Computed values

r²SCAN+rVV10 run on Ge3Bi2S6 in R3m finished: lowest optical phonon at the zone centre (negative if imaginary) = 30.08 cm⁻¹
SevenNet-l3i5 (machine-learned potential) run on orthorhombic BaSrAg₄Ge₂Si₂ in No. 38, +4.5% biaxial strain parallel to (001) (remark: without LO-TO splitting) finished: highest zone-center phonon = 323 cm-1
PET-OMAD-S (machine-learned potential) run on tetragonal Zr₂Ir₂BiSb in No. 115 finished: volume = 21.3 Å³/atom
HISS run on rhombohedral GaZn₂Ge in No. 160, fixed GaAl₂Ge cell finished: computed band gap = 0.00 eV
rMS-RPBEl run on Heusler ScCu2In in Fm-3m finished: volume = 16.3 Å³/atom [experiment: volume = 16.09 Å³/atom (diffraction)]
PET-OMat-S (machine-learned potential) run on Sn5SeTe4 in C2/m finished: volume = 31.8 Å³/atom
DFT-r2SCAN run on hexagonal Cu₃Sn in No. 194, +1.5% biaxial strain parallel to (11-20) (remark: without LO-TO splitting) finished: highest zone-center phonon = 212 cm-1
PET-OMat-S (machine-learned potential) run on AlB2N3 in P63mc, -1% biaxial strain in the (0001) plane finished: energy relative to the unstrained cell = 3.260 meV/atom, mean in-plane stress, positive in tension = -7.109 GPa
revTPSS run on rhombohedral RbCrS₂ in No. 160, (10-10)-plane biaxial strain: +2%, cell clamped out of plane finished: largest spin moment on one atom = 3.021 μB
PBEsol+DMFT run on Hf2TiS6 in P-3m1, +2% biaxial strain in the (0001) plane finished: computed band gap = 0.70 eV
vdW-DF3-opt1 run on rhombohedral WZrC₂ in No. 166 finished: computed band gap = 0.00 eV
PBEsol+D3(BJ)+U run on monoclinic MgZn₃S₂Te₂ in No. 5 (remark: doubtful: it includes the strain energy of another functional's geometry) finished: energy of mixing from Mg2STe and Zn2STe in the I-42d structure = 9.737 meV/atom